According to SevenNet-l3i5 (machine-learned potential), intermetallic Zr2VCo3 in P63/mmc, hexagonal has an elastic tensor component C44 of 24.75 GPa, a Voigt-Reuss-Hill Poisson ratio ν_VRH of 0.381, a longitudinal sound velocity v_l (polycrystalline) of 5.284 km s⁻¹, a polycrystalline transverse sound velocity of 2.315 km s⁻¹ and a θ_D from the mean sound velocity of 320.2 K.
According to PET-OMat-S (machine-learned potential), LaRuNAs in P4/nmm has an elastic tensor component C44 of 73.14 GPa, a Voigt-Reuss-Hill Poisson ratio ν_VRH of 0.300, a longitudinal sound velocity v_l (polycrystalline) of 5.363 km s⁻¹, a polycrystalline transverse sound velocity of 2.867 km s⁻¹ and a θ_D from the mean sound velocity of 367.1 K.
According to HSE06, RbBr (rubidium bromide) in R3m, rhombohedral has an elastic tensor component C44 of 7.35 GPa, a Voigt-Reuss-Hill Poisson ratio ν_VRH of 0.288, a longitudinal sound velocity v_l (polycrystalline) of 2.516 km s⁻¹, a polycrystalline transverse sound velocity of 1.372 km s⁻¹ and a θ_D from the mean sound velocity of 130.6 K. Experiment gives RbBr (Fm-3m) a Poisson's ratio of 0.298 (isotropic average of measured elastic constants) and a transverse speed of sound of 1.4 km/s (at 298 K). Experiment gives RbBr (NaCl structure, Fm-3m) a longitudinal speed of sound of 2.587 km/s (polycrystal, derived from elastic constants and density, VRH average). Experiment gives RbBr (phase not stated) a Debye temperature of 130 K (100 to 300 K, calorimetric, chosen to fit specific heat at 100-300 K).
According to MEAM (force field), intermetallic Co5Cu2 in R-3m, rhombohedral has an elastic tensor component C44 of 61.10 GPa, a Voigt-Reuss-Hill Poisson ratio ν_VRH of 0.334, a longitudinal sound velocity v_l (polycrystalline) of 5.737 km s⁻¹, a polycrystalline transverse sound velocity of 2.867 km s⁻¹ and a θ_D from the mean sound velocity of 426.2 K.
At the PET-MAD-S 1.6 (machine-learned potential) level, BP in P42/mnm shows an elastic tensor component C44 of 135.9 GPa, a Voigt-Reuss-Hill Poisson ratio ν_VRH of 0.178, a hardness (Vickers, empirical estimate) of 19.40 GPa, a longitudinal sound velocity v_l (polycrystalline) of 10.79 km s⁻¹, a polycrystalline transverse sound velocity of 6.750 km s⁻¹ and a θ_D from the mean sound velocity of 958.8 K. Experiment gives BP (F-43m) a Poisson's ratio of 0.19, a Knoop hardness of 32 GPa and a Debye temperature of 950 K (calorimetric, T→0 limit from published cryogenic heat capacities).
At the PET-OMat-S (machine-learned potential) level, BaMnFeAs2 in I-4m2 (remark: doubtful: it relaxed to a cell whose proportions differ from the given one's by over 8%) shows an elastic tensor component C44 of 39.51 GPa, a Voigt-Reuss-Hill Poisson ratio ν_VRH of 0.204, a longitudinal sound velocity v_l (polycrystalline) of 3.981 km s⁻¹, a polycrystalline transverse sound velocity of 2.428 km s⁻¹ and a θ_D from the mean sound velocity of 289.9 K.
At the PET-OMat-S (machine-learned potential) level, intermetallic SrSc4Zn5 in P4/mmm, tetragonal shows an elastic tensor component C44 of 46.16 GPa, a Voigt-Reuss-Hill Poisson ratio ν_VRH of 0.267, a longitudinal sound velocity v_l (polycrystalline) of 4.668 km s⁻¹, a polycrystalline transverse sound velocity of 2.633 km s⁻¹ and a θ_D from the mean sound velocity of 318.3 K.
At the PET-MAD-S 1.6 (machine-learned potential) level, KNa2YBr6 (potassium sodium yttrium bromide) in R3, rhombohedral shows an elastic tensor component C44 of 7.97 GPa, a highest phonon frequency at q = 0 for the cell used in the calculation of 197.4 1/cm, a Voigt-Reuss-Hill Poisson ratio ν_VRH of 0.328, a longitudinal sound velocity v_l (polycrystalline) of 2.748 km s⁻¹, a polycrystalline transverse sound velocity of 1.389 km s⁻¹ and a θ_D from the mean sound velocity of 144.2 K.